DFT results

compound	space group	system	method	remark	result	measured
rhombohedral RbLaS₂	R3̄m, No. 166	-	MACE-MPA-0+D3(BJ) (machine-learned potential)	-	volume 30.1 Å^3/atom	volume 30.54 Å³/atom (293 K, diffraction)
orthorhombic Ni₃Ag₃Sn₂	Pmm2, No. 25	uniaxial strain ε = +1.6% along [001]	DFT-PBE	-	theoretical band gap 0.00 eV	-
ZnO	P42/mnm	-	DFT (LDA)	-	theoretical band gap 0.77 eV	ZnO (P63mc): band gap 3.3 eV (298 K)
tetragonal In₅AlN₆	P4̄m2, No. 115	+1.5% (001) biaxial strain	DFT (LDA)	-	strain-induced change in total energy 2.746 meV/atom; average in-plane normal stress (+ tensile, − compressive) 2.025 GPa	-
cubic Cs₂PdI₆	Fm3̄m, No. 225	-	WC	-	volume 38.2 Å^3/atom	-
InAuO	P-42m	-	SevenNet-l3i5 (machine-learned potential)	-	frequency of the lowest Γ-point optical mode (negative values denote imaginary frequencies) -185.5 1/cm	-
trigonal ordered Cd₀.₅Hg₀.₅S	P3m1, No. 156	+1.5% (0001) biaxial strain	PBE0@PBE	-	theoretical band gap 1.84 eV	-
trigonal Ge₃S₅Se	P3m1, No. 156	-	PBE+D3(BJ)	-	formation enthalpy -0.32 eV per atom	-
monoclinic ordered Hf₀.₂₅Ti₀.₇₅O₂	P2, No. 3	+0.75% (001) biaxial strain	PET-OMAD-S (machine-learned potential)	-	strain-induced change in total energy 1.233 meV/atom; average in-plane normal stress (+ tensile, − compressive) 2.455 GPa	-
orthorhombic ordered Zr₀.₅Ti₀.₅Si₂	Amm2, No. 38	-	DFT-PBEsol	-	a 3.609 angstrom; cell parameter along the b axis 3.596 angstrom; lattice constant c 14.02 angstrom; theoretical density 4.590 g/cm3; ⟨dNN⟩ 2.529 angstrom	-
fcc cobalt metal	-	-	DFT-PBEsol	-	elastic stiffness constant C44 167.8 GPa; maximum local spin moment 1.585 Bohr magnetons; polycrystalline shear wave velocity 3.537 km/s; elastic-constant Debye temperature TD 539.1 K	C44 92 GPa (298 K), Debye temperature 410 K (cubic); Co (P63/mmc): transverse speed of sound 3.04 km/s (polycrystal); Co (cubic close-packed (fcc), nanocrystalline, Fm-3m): ordered moment 1.8 μB (film, 21.6 nm, for Co, 300 K, SQUID magnetometry)
AlBN2	R3m	+1% uniaxial strain along [0001], other dimensions held	DFT (LDA)	doubtful	harmonic mean of the directional hole effective masses 0.719 mₑ	-
trigonal NiCo₂SiGe	P3m1, No. 156	shear strain of +2.25% between the [112̄0] and [0001] directions	PET-MAD-S 1.6 (machine-learned potential)	-	strain-induced change in total energy 1.175 meV/atom; shear component of the stress tensor 1.447 GPa	-
open-framework elemental silicon (Si24)	Cmcm, No. 63	pressure: 4 GPa	DFT-PBE	-	volume 21.0 Å^3/atom	Si (Fd-3m) at ambient pressure: volume 20.02 Å³/atom (298 K, diffraction)
TiSiC2	R3m	-	BLYP	-	effective mass of electrons 0.73 mₑ	-
Pt2GeSi	Pmn21	-	vdW-DF	-	average DOS within approximately ±0.2 eV of the Fermi level 0.231 states/eV per atom	-
rhombohedral BaAl₂TiO₆	R32, No. 155	-	DFT-PBEsol	-	effective mass of electrons 0.99 mₑ	-
β-bismuth(I) iodide	-	+0.5% (100) biaxial strain	r2SCAN+D3(BJ)	-	volume 41.1 Å^3/atom	unstrained BiI (C2/m): volume 39.78 Å³/atom (diffraction)
Hf4Ti2CN5	P-3m1	-	PW91	-	theoretical band gap 0.00 eV	-
wurtzite indium mononitride	-	-0.5% (112̄0) biaxial strain	PBE+D3(BJ)	-	theoretical band gap 0.00 eV	unstrained InN (P63mc): band gap 0.7 eV (approximate)
tetragonal Ba₄CaCr₅O₁₅	P4/m, No. 83	-	DFT-r2SCAN	-	magnetization M 0.40 Bohr magnetons per atom	-
cubic ordered Cd₀.₂₅Zn₀.₇₅S	P4̄3m, No. 215	-	DFT-PBE	-	theoretical band gap 1.85 eV	Cd0.25Zn0.75S (alloy, P63mc): band gap 3.2 eV (film, optical absorption)
tetragonal lanthanum carbide	-	pressure: 8 GPa	DFT-PBE	-	average DOS within approximately ±0.2 eV of the Fermi level 0.320 states/eV per atom; ⟨vF⟩ 7.559 10⁵ m/s; direction-averaged Drude plasma frequency 5.936 eV; basal-plane Drude plasma energy ħω_p 5.495 eV; Drude plasma energy ħω_p along the c axis 6.731 eV; ρ × λ (directional average) 11.87 10⁻¹⁶ Ω m²	-
rhombohedral Li₂TaNbO₆	R3, No. 146	-	PBE0@PBE	-	theoretical band gap 6.13 eV	-